Calculated properties

Compound, Symmetry, Method, Atomic volume [A^3/atom], measured
orthorhombic LuMo2SiC, "Cmcm, #63", r²SCAN, 15.6, -
orthorhombic CoNi, "Pmma, #51", r²SCAN, 10.6, -
hexagonal Ti5Zn2GaN2, "P-6m2, #187", r²SCAN, 13.7, -
Ta7C6Bi2, P-3m1, r²SCAN, 14.2, -
orthorhombic PdInSn, "Fmmm, #69", r²SCAN, 20.6, -
HfTaC2, Fd-3m, r²SCAN, 11.7, -
PbHfO4, P21212, r²SCAN, 12.9, -
monoclinic Pt4InSn, "Cm, #8", r²SCAN, 17.1, -
FeB-type HfSi, "Pnma, #62", r²SCAN, 16.9, volume 16.97 Å³/atom (diffraction)
ErTaIr6, P4/mmm, r²SCAN, 15.4, -
monoclinic In3ClF2, "P21/m, #11", r2SCAN+rVV10, 22.0, -
tetragonal Zr5Si4, "P41212, #92", r²SCAN, 18.5, -
orthorhombic TaPtBe, "Pnma, #62", r²SCAN, 13.5, -
PaAl3, P63/mmc, GGA-PBEsol, 19.1, -
cubic Sn2GeN4, "Fd-3m, #227", r²SCAN, 12.0, -
Ga2Ti2O7, I4/m, r²SCAN, 11.3, -
rhombohedral Ti2AlN, "R-3m, #166", r²SCAN, 13.2, -
CoNi3Si8, P4/mmm, r²SCAN, 12.8, -
cubic Ti4Tc2O, "Fd-3m, #227", r²SCAN, 13.9, -
cubic MgPdP, "F-43m, #216", r²SCAN, 16.9, -
LuTc2SiC, Cmcm, r²SCAN, 13.8, -
V2W2Ru, I4/mmm, r²SCAN, 14.3, -
BN, F-43m, r2SCAN+rVV10, 5.9, volume 5.91 Å³/atom (diffraction)
hexagonal Ti4Mn3Fe5, "P-6m2, #187", r²SCAN, 13.5, -